Computed values

When V2CN [P-3m1, No. 164] (antiferromagnetic order between adjacent (10-10) planes) is calculated with PBE, the net moment is 0.00 μB per atom. We ran PBE on Pd2Co5Ni [P3m1, No. 156] (+3% biaxial strain parallel to (0001)) and found that its net moment is 1.24 μB per atom. When Co2Ge [Pnma, No. 62] (-2.25% strain applied along the [100] axis) is calculated with PBEsol, the net moment is 0.41 μB per atom. We ran PBE on Ni4PdCoFe2 [C2/m, No. 12] (+1.5% uniaxial deformation along [010], cell otherwise fixed) and found that its net moment is 1.29 μB per atom. When V3TiO8 [P2/m, No. 10] ((001) plane strained biaxially by +1%, remaining dimensions unchanged) is calculated with PBEsol, the net moment is 0.25 μB per atom. We ran revPBE on FeNi3 [C2/m, No. 12] (+0.5% biaxial strain parallel to (001)) and found that its net moment is 1.18 μB per atom. Experimentally, unstrained Fe0.25Ni0.75 (Pm-3m) has a saturation moment per atom of 1.22 μB (single crystal, 300 K, atomically ordered, volume magnetization). When InFe3O6 [R3] (+3% biaxial strain in the (0001) plane) is calculated with PW91+U, the net moment is 0.50 μB per atom. When B20 MnSi (+1.6% uniaxial deformation along [111], cell otherwise fixed) is calculated with PBE, the net moment is 0.46 μB per atom. Measurements on unstrained MnSi (cubic B20, P213) find a saturation moment per atom of 0.2 μB (single crystal, SQUID magnetometry).